Calculated properties

Task: estimate the PBE result for Si8GeCSn6 in Cm.
Answer: mean distance from Ge to its 4 nearest neighbours 2.542 Å and mean distance from C to its 4 nearest neighbours 2.203 Å

Task: estimate the vdW-DF-cx result for cotunnite-type barium hydride (remark: doubtful: it includes the strain energy of another functional's geometry).
Answer: energy of formation -0.72 eV/atom
When it is measured, the formation enthalpy is -40.8 kcal/mol (298 K).

Q: What does PBE+D3(BJ) give for Pd3P2S8 in P-3m1?
A: The calculated smallest direct gap is 1.536 eV.

Task: estimate the r2SCAN result for Y2AlGaO6 in R-3 (remark: doubtful: it includes the strain energy of another functional's geometry).
Answer: energy of mixing from YAlO3 and YGaO3 in the R-3c structure 2.973 meV/atom

Q: What does PBEsol give for Ga on the Mg site in KMgAs in P6_3mc (1 in 8)?
A: The substitution energy is 0.80 eV.

Q: What does optB86b-vdW give for the (11-20) facet of TiCrC2 in R-3m (4.4 Å film) (remark: doubtful)?
A: The work function is 4.46 eV.

Q: What does optB88-vdW give for a sheet of Ge2SSe in P2_1/m (3 layers)?
A: The calculated smallest direct gap is 1.225 eV.
Experimentally, bulk Ge2SSe (alloy, Pnma) has a smallest direct gap of 1.38 eV (polarised absorption and photoreflectance).

Q: What does r2SCAN give for Cu4Mn2SiGeS8 in Pm?
A: The density is 4.003 g/cm³, the mean distance to the nearest neighbour is 2.241 Å, the lattice constant a is 6.185 Å, the lattice constant b is 7.533 Å, the lattice constant c is 6.422 Å and the β of the conventional cell is 90.04 °.

Q: What does r2SCAN give for the (110) facet of Zr2CN in P4/mmm (11.5 Å film)?
A: The surface energy is 1.60 J/m2.

Q: What does PBEsol give for calcium nitride hydride (Ca2NH) in P-3m1?
A: The calculated band gap is 1.63 eV.

Task: estimate the WC result for the (110) facet of YLuN2 in P4/mmm (4.7 Å film).
Answer: calculated band gap 0.36 eV

Q: What does PBEsol give for P on the C site in β-silicon carbide (1 in 16) (remark: doubtful)?
A: The net spin moment of the cell is 0.107 μB and the largest spin moment on one atom is 0.002 μB.

Task: estimate the LDA result for GeSi2N4 in Pm.
Answer: lattice constant a 7.711 Å, lattice constant b 2.957 Å and lattice constant c 7.739 Å

Task: estimate the rVV10 result for the (001) facet of YInN2 in I4_1/amd (9.4 Å film).
Answer: calculated band gap 0.00 eV

Q: What does r2SCAN give for Bi2V2O7Cl in P1 (close pair)?
A: The lattice constant a is 6.795 Å, the lattice constant b is 7.167 Å, the lattice constant c is 8.293 Å and the shortest distance between the two Cl atoms is 3.672 Å.

Q: What does r2SCAN give for CoNi in R-3m?
A: The lattice constant a is 2.450 Å and the lattice constant c is 12.21 Å.

Q: What does PBE give for Zn2GeSiN4 in Pc?
A: The hole mass (harmonic mean over directions) is 0.682 m_e.

Task: estimate the r2SCAN result for MgSe2 in P6_3/mmc.
Answer: density of states within about 0.4 eV of the Fermi level 0.103 states/eV per atom

Task: estimate the PBEsol result for L12 Fe3Ga in Pm-3m (remark: doubtful).
Answer: density of states within about 0.4 eV of the Fermi level 0.651 states/eV per atom

Task: estimate the PBE result for the (100) facet of Hf2Ag in I4/mmm (8.0 Å film).
Answer: mean distance to the nearest neighbour 2.969 Å, distance between the film's outermost nuclei 6.253 Å and shortest distance between two atoms 2.934 Å

Task: estimate the PBEsol+D3 result for the (111) facet of antifluorite lithium selenide (10.3 Å film).
Answer: ionization energy 4.45 eV

Task: estimate the rev-vdW-DF2 result for a sheet of TiCrCl6 in C2 (1 layer).
Answer: mean distance to the nearest neighbour 2.369 Å, height between the outermost atoms 2.721 Å and lattice constant a 6.098 Å

Task: estimate the CHGNet 0.3.0+D3(BJ) (machine-learned potential) result for the (010) facet of polar orthorhombic hafnia in Pca2_1 (15.0 Å film).
Answer: surface energy 1.89 J/m2

Task: estimate the PBE result for the (11-20) surface of NiAs2O6 in P-31m (7.3 Å film).
Answer: net moment 0.22 μB/atom